* ordered W0.5Mo0.5Se2 [P-6m2], Ga on the W site (Ga_W), 1 of 4 replaced: DFT-HSE06 calculated widest gap in the density of states around EF 0.524 eV, calculated HOMO-LUMO gap 0.000 eV, highest spin moment of any atom 0.107 μB [observed: W0.5Mo0.5Se2 (monolayer, P63/mmc): optical gap = 1.65 eV (monolayer, 12 K, photoluminescence)]
* Na4FeO3 [Cc]: DD-RSH-CAM calculated widest gap in the density of states around EF 2.164 eV, calculated HOMO-LUMO gap 2.164 eV, highest spin moment of any atom 3.816 μB
* sodium hexachloromolybdate(III) [P-31c], Nb on the Mo site (Nb_Mo), 1 of 4 replaced: DFT (LDA) (remark: doubtful) calculated widest gap in the density of states around EF 0.767 eV
* strontium hydride iodide [P4/nmm]: HSE06+D3 calculated widest gap in the density of states around EF 4.342 eV, calculated HOMO-LUMO gap 4.342 eV
* CsCdBiBr6 [P312], Al on the Cd site (Al_Cd), 1 of 6 replaced: HSE12 calculated widest gap in the density of states around EF 3.508 eV, total spin magnetic moment of the cell 1 μB, highest spin moment of any atom 0.145 μB
* Ta2O5 [Cmmm]: DFT-HSE06 calculated widest gap in the density of states around EF 3.680 eV, calculated HOMO-LUMO gap 3.680 eV [observed: Ta2O5 (phase not stated): band gap = 4.0 eV (approximate)]
* Ba2LaNbO6 [C2/m], Sb on the Nb site (Sb_Nb), 1 of 4 replaced: DD-r²SCANH calculated widest gap in the density of states around EF 5.528 eV, calculated HOMO-LUMO gap 5.528 eV
* Sr2FeO3 [Immm], neutral Kr in an interstitial position (Kr_i), 30 atoms per supercell: DFT-HSE06 (remark: doubtful: the cells may be in different spin or electronic states, so their differences needn't come from the stated change) calculated widest gap in the density of states around EF 1.290 eV, calculated HOMO-LUMO gap 1.290 eV, total spin magnetic moment of the cell 18 μB
* ordered In0.875Ga0.125P0.875Sb0.125 [Cm]: DFT-HSE06 calculated widest gap in the density of states around EF 0.527 eV, calculated HOMO-LUMO gap 0.527 eV
* MgCd2Se3 [Imm2], neutral Se vacancy defect (Vac_Se) (next to 2 Cd and 2 Mg), 30 atoms per supercell: DFT-r2SCAN calculated widest gap in the density of states around EF 1.978 eV, calculated HOMO-LUMO gap 1.978 eV
* RbFeS2O8 [P-3], neutral Fe interstitial (Fe_i), 36 atoms per supercell: r²SCAN+rVV10 (remark: not the ground state) calculated widest gap in the density of states around EF 1.706 eV
* ordered Ga0.6Al0.4P0.8Sb0.2 [Cm]: r²SCAN+SOC calculated widest gap in the density of states around EF 1.109 eV, calculated HOMO-LUMO gap 1.109 eV
* Ta2VO6 [P42/mnm], Bi on the Ta site (Bi_Ta), 1 of 8 replaced: r²SCAN0 (remark: not the ground state; doubtful) calculated widest gap in the density of states around EF 2.211 eV, calculated HOMO-LUMO gap 2.211 eV
* MgCd3Zn2O6 [Cm], neutral H in an interstitial position (H_i), 24 atoms per supercell: DFT-HSE06 calculated widest gap in the density of states around EF 1.253 eV, calculated HOMO-LUMO gap 0.000 eV
* ordered Sc0.75In0.125Al0.125N [P-42m]: LAK calculated widest gap in the density of states around EF 2.847 eV, calculated HOMO-LUMO gap 2.847 eV
* wolframite-type scandium niobate, Cu on the Nb site (Cu_Nb), 1 of 4 replaced: DFT-HSE06 calculated widest gap in the density of states around EF 3.096 eV, calculated HOMO-LUMO gap 1.490 eV [observed: undoped ScNbO4 (monoclinic wolframite-type, P2/c): band gap = 4.8 eV (powder, UV-vis diffuse reflectance)]
* ZrSn3S8 [P3m1], In on the Sn site (In_Sn) (site 1 of 3), 1 of 9 replaced: N12-SX calculated widest gap in the density of states around EF 1.685 eV, calculated HOMO-LUMO gap 0.000 eV, total spin magnetic moment of the cell 1 μB, highest spin moment of any atom 0.114 μB
* BaMgSiS4 [P21/m]: DD-r²SCANH calculated widest gap in the density of states around EF 4.398 eV, calculated HOMO-LUMO gap 4.398 eV
* Sn6SiO8 [F-43m], Se substituting for Sn, 8.33% Se: DFT-HSE06 (remark: doubtful: the cell's symmetry or starting geometry may have kept it from a lower structure) calculated widest gap in the density of states around EF 1.881 eV, calculated HOMO-LUMO gap 1.881 eV
* brownmillerite Sr2In2O5 [Ima2]: SOGGA calculated widest gap in the density of states around EF 0.948 eV, calculated HOMO-LUMO gap 0.948 eV
* ferrous pyrophosphate [C2/m], neutral O vacancy defect (Vac_O) (site 1 of 3), 33 atoms per supercell: DFT-HSE06 (remark: doubtful) calculated widest gap in the density of states around EF 3.514 eV
* ZnS [P3m1], Ir substituting for Zn (site 1 of 8), 3.12% Ir: optB86b-vdW (remark: doubtful: the moment doesn't fit the electron count, so bands are partly filled on this k-mesh) calculated widest gap in the density of states around EF 0.443 eV, calculated HOMO-LUMO gap 0.000 eV [observed: undoped ZnS (phase not stated): band gap = 3.7 eV (298 K)]
* CaTiF5 [C2/c]: DFT-PBEsol calculated widest gap in the density of states around EF 5.150 eV, calculated HOMO-LUMO gap 0.195 eV
* Mg6S5Se [C2/m]: DFT-r2SCAN calculated widest gap in the density of states around EF 3.229 eV, calculated HOMO-LUMO gap 3.229 eV
* strontium tetraborate [Pmn21], H on the O site (H_O) (site 3 of 4), 1 of 28 replaced: DD-r²SCANH (remark: doubtful) calculated widest gap in the density of states around EF 4.689 eV [observed: undoped SrB4O7 (orthorhombic Pmn21): optical gap = 10.33 eV (optical absorption edge)]
* ordered CdS0.25Se0.25Te0.5 [I-42m], Cl on the Se site (Cl_Se), 1 of 4 replaced: DFT-HSE06 calculated widest gap in the density of states around EF 1.258 eV, calculated HOMO-LUMO gap 0.000 eV
* rhombohedral double perovskite Ba2BiTaO6, Se on the Ta site (Se_Ta), 1 of 4 replaced: DFT-HSE06 calculated widest gap in the density of states around EF 2.667 eV, calculated HOMO-LUMO gap 0.000 eV [observed: Ba2BiTaO6 (R-3): band gap = 3.2 eV (film, 40 nm, optical absorption)]
* ordered In0.25Ga0.75Se, Ge on the Ga site (Ge_Ga) (site 3 of 3) in a sheet, 1 of 12 replaced: DFT-PBEsol calculated widest gap in the density of states around EF 1.434 eV, calculated HOMO-LUMO gap 0.000 eV
* calcium metagermanate perovskite [Pnma], Pt on the Ca site (Pt_Ca), 1 of 8 replaced: rev-vdW-DF2 calculated widest gap in the density of states around EF 0.707 eV, calculated HOMO-LUMO gap 0.707 eV
* Sr2MnAsO6 [I4/m], H substituting for O (site 1 of 2), 1 in 24: DFT-HSE06 calculated widest gap in the density of states around EF 0.220 eV, calculated HOMO-LUMO gap 0.000 eV, total spin magnetic moment of the cell 17 μB, highest spin moment of any atom 4.143 μB
* ordered In0.375Al0.625N [Cm], Mg on the Al site (Mg_Al) (site 4 of 5), 1 of 10 replaced: DFT-PBEsol calculated widest gap in the density of states around EF 1.637 eV, calculated HOMO-LUMO gap 0.000 eV
* Cs2Pt3Te4 [Fmmm]: r²SCAN+D3(BJ)-ATM calculated widest gap in the density of states around EF 1.231 eV, calculated HOMO-LUMO gap 1.231 eV